Calculated properties

hexagonal CdIn2SiO6 (P-6m2, #187) by MACE-MPA-0 (machine-learned potential) (remark: without LO-TO splitting) -> maximum zone-center phonon frequency (no LO-TO splitting) 1007 cm-1
tetragonal InNbO4 (P-4m2, #115), pressurized to 6 GPa by PBE -> mh* (harmonic average over directions) 1.488 m₀
Ru2NiGe2Si (P3m1) by MACE-MPA-0 (machine-learned potential) -> V/N 13 Å3/atom
cubic ZrO2 (Fm-3m, #225) by MACE-MPA-0 (machine-learned potential) (remark: without LO-TO splitting) -> maximum zone-center phonon frequency (no LO-TO splitting) 537 cm-1 [lab value: ZrO2 (monoclinic, P21/c): highest zone-centre phonon = 753 cm⁻¹ (powder, Raman spectroscopy)]
monoclinic ordered NiGe0.25Si0.75 (Pm, #6), biaxial ε∥ = -2%, (001) plane by PW91 -> near-Fermi-level density of states (DOS, window half-width ≈ 0.2 eV) 0.299 states/eV per atom
In2GaNAs2 (Imm2) by PET-MAD-S 1.6 (machine-learned potential) -> V/N 22 Å3/atom
AgAu4Al (P-6m2), on the lattice of AgAu4In by PBE -> theoretical energy gap 0.0 eV
hexagonal LiRh (P-6m2, #187), in the LiPt lattice by r2SCAN (remark: doubtful) -> average band velocity magnitude at EF 3.352 10⁵ m/s
tetragonal NaBiHf2O6 (P4/mmm, #123) by WC (remark: doubtful) -> mh* (harmonic average over directions) 1.636 m₀
rhombohedral InGaZnO4 (R3m, #160), under uniaxial strain of -1% in the [11-20] direction by PET-OMat-S (machine-learned potential) -> energy relative to the unstrained structure 0.593 meV/atom, uniaxial tensile stress (negative in compression) -1.552 GPa
trigonal ordered W0.5Mo0.5SeTe (P3m1, #156), biaxial ε∥ = +1.5%, (0001) plane by PBE+D3(BJ) -> V/N 22 Å3/atom
rhombohedral HfSi5N8 (R-3m, #166), in the GeSi5N8 lattice by PBEsol (remark: without LO-TO splitting) -> maximum zone-center phonon frequency (no LO-TO splitting) 1008 cm-1
cubic Fe3Sn (Pm-3m, #221), in the Fe3Ga lattice by CHGNet 0.3.0 (machine-learned potential) -> aggregate compressional wave velocity VP 4.941 km s⁻¹, transverse sound velocity vt of the polycrystalline aggregate 2.233 km s⁻¹, Debye temperature derived from elastic moduli 327.5 K
orthorhombic Co2CSe (Pmn21, #31) by PBE -> V/N 12 Å3/atom
AuCl (P42/ncm) by PBE+D3(BJ) (remark: without LO-TO splitting) -> maximum zone-center phonon frequency (no LO-TO splitting) 332 cm-1
tetragonal KScHf2O6 (P4/mmm, #123) by r2SCAN (remark: doubtful) -> mh* (harmonic average over directions) 1.253 m₀